First-principles data

ZnS [P6$_{3}$mc], at 5 GPa / DFT (PBEsol) / lowest optical phonon at the zone centre (negative if imaginary): 19.37 cm⁻¹ / mean electronic relative permittivity: 6.087 / long-wavelength refractive index (mean over directions): 2.467 / birefringence (extraordinary less ordinary index): 0.004; vs observed: ZnS (F-43m) at ambient pressure: refractive index = 2.37 (at 589 nm); ZnS (phase not stated) at ambient pressure: electronic permittivity = 5.14 (298 K); ZnS (wurtzite, P63mc) at ambient pressure: size of the birefringence = 0.02
Cs$_{2}$CaCl$_{2}$I$_{2}$ [I4/mmm], -1.5% uniaxial strain along [100] / DFT (PBEsol) (remark: without LO-TO splitting) / highest zone-center phonon: 273 cm⁻¹
Ba$_{2}$MgP$_{2}$ [Cmc2$_{1}$] / DFT (PBEsol) / volume: 29.4 Å³ per atom
CaNi$_{2}$AgZn$_{2}$ [P-3m1] / hybrid DFT (HSE06) (remark: without LO-TO splitting) / highest zone-center phonon: 212 cm⁻¹
Ca$_{3}$In$_{2}$Al [Cmmm] / BEEF-vdW / formation energy: -0.35 eV per atom
SrMg2O3 [Immm] / DFT (PBEsol) / formation energy: -2.76 eV per atom
ordered MnSe$_{0.125}$Te$_{0.875}$ [P3m1] / DFT-LDA (remark: not the ground state) / magnetic moment: 2.49 μB per atom
ordered In$_{0.5}$Ga$_{0.5}$P$_{0.5}$Sb$_{0.5}$ [R3m], +2.4% uniaxial strain along [0001] / DFT (r2SCAN) / volume: 27.8 Å³ per atom